Simulation summary

ordered Hf0.25Zr0.75O2 in Amm2, no. 38, +0.5% (010) biaxial strain by PET-OMat-S (machine-learned potential) -> V/N 11.5 Å^3/atom
HfZrNb2O8 in Amm2, +1% biaxial strain in the (001) plane by r2SCAN meta-GGA -> V/N 11.0 Å^3/atom
PtNi3Si4 in Cmc2_1, no. 36, -0.8% [010] uniaxial strain by WC -> V/N 12.7 Å^3/atom
Ag3Cu3Sn2 in Pmm2, no. 25 by PET-OMAD-S (machine-learned potential) -> V/N 16.1 Å^3/atom
PdNiGeSi in Pmn2_1, no. 31, +0.8% (001) biaxial strain by DFT (PBEsol) -> V/N 14.0 Å^3/atom
LiAgF4 in P2_1/c, no. 14, +1.5% [100] uniaxial strain by DFT (PBEsol) -> V/N 13.4 Å^3/atom
TiMoH in Cm, no. 8 by revPBE -> V/N 11.8 Å^3/atom
hcp Ru in P6_3/mmc, no. 194, +1% (0001) biaxial strain by DFT (PBEsol) -> V/N 13.5 Å^3/atom [expt.: unstrained Ru (P63/mmc): volume 13.57 Å³/atom (diffraction)]
zinc-blende SnC, at 8 GPa by DFT (PBE) -> V/N 15.6 Å^3/atom
FePtNi6 in P4/mmm, no. 123, -0.75% [001] uniaxial strain by EAM (force field) -> V/N 11.2 Å^3/atom
Fe2PtNi in Pmmm, no. 47, +1% (001) biaxial strain by SevenNet-0 (machine-learned potential) -> V/N 12.5 Å^3/atom
GeSb2S4 in I-4m2, no. 119 by MACE-MPA-0 (machine-learned potential) -> V/N 23.4 Å^3/atom